First-principles data

HSE06+SOC gives valence-band holes in CdO3Zn2 (Cc) a Seebeck coefficient S at T = 900 K and doping concentration 1e+18 cm⁻³ of 806 μV K⁻¹, a Seebeck coefficient S at T = 900 K and doping concentration 1e+19 cm⁻³ of 608 μV K⁻¹, a Seebeck coefficient S at T = 900 K and doping concentration 1e+20 cm⁻³ of 410 μV K⁻¹ and a Seebeck coefficient S at T = 900 K and doping concentration 1e+21 cm⁻³ of 217 μV K⁻¹.
r²SCAN+rVV10 predicts that AuAsSe (Pca21) (at 300 K) has a frequency ω at which the normalized cumulative κL of 100 nm grains reaches 50% of 47 cm^-1 and a frequency ω at which the normalized cumulative κL of 100 nm grains reaches 90% of 90 cm^-1.
r2SCAN meta-GGA gives zircon-type AsO4Yb an energy above the convex hull of 0.0 meV atom⁻¹, an atomisation energy per atom of 5.11 eV/atom, a calculated density of 6.80 g/cm3 and a formation energy with SOC of -2.421 eV/atom.
r2SCAN meta-GGA gives Li6ZnO4 (P42/nmc) a mean phonon frequency ⟨ω⟩ for Li atoms of 456 cm^-1, a mean phonon frequency ⟨ω⟩ for Zn atoms of 188 cm^-1 and a mean phonon frequency ⟨ω⟩ for O atoms of 397 cm^-1.
HSE06+SOC predicts that electrons in KAl(BH4)4 (Fddd) has a Seebeck coefficient S at T = 300 K and doping concentration 1e+18 cm⁻³ of -626 μV K⁻¹, a Seebeck coefficient S at T = 300 K and doping concentration 1e+19 cm⁻³ of -428 μV K⁻¹, a Seebeck coefficient S at T = 300 K and doping concentration 1e+20 cm⁻³ of -236 μV K⁻¹ and a Seebeck coefficient S at T = 300 K and doping concentration 1e+21 cm⁻³ of -82 μV K⁻¹.
r²SCAN+U predicts that F3InMn (Pm-3m) (remark: has imaginary modes) has a lowest phonon frequency ω_min (imaginary shown as negative) of -61 cm^-1, a maximum phonon frequency of 477 cm^-1 and a highest Γ-point LO phonon wavenumber of 433 cm^-1.
r2SCAN meta-GGA predicts that ClO8PPr4 (Pmn2_1) (remark: 4f levels left out) has an energy above the convex hull of 2 meV atom⁻¹ and a calculated density of 5.58 g/cm3.
As measured, Li2PtO3 (C2/m) has a band gap of 2.3 eV (UV-visible reflectance). r2SCAN meta-GGA gives Li2PtO3 (C2/m) a calculated lowest direct bandgap of 2.44 eV and a calculated band gap including spin-orbit coupling of 2.35 eV.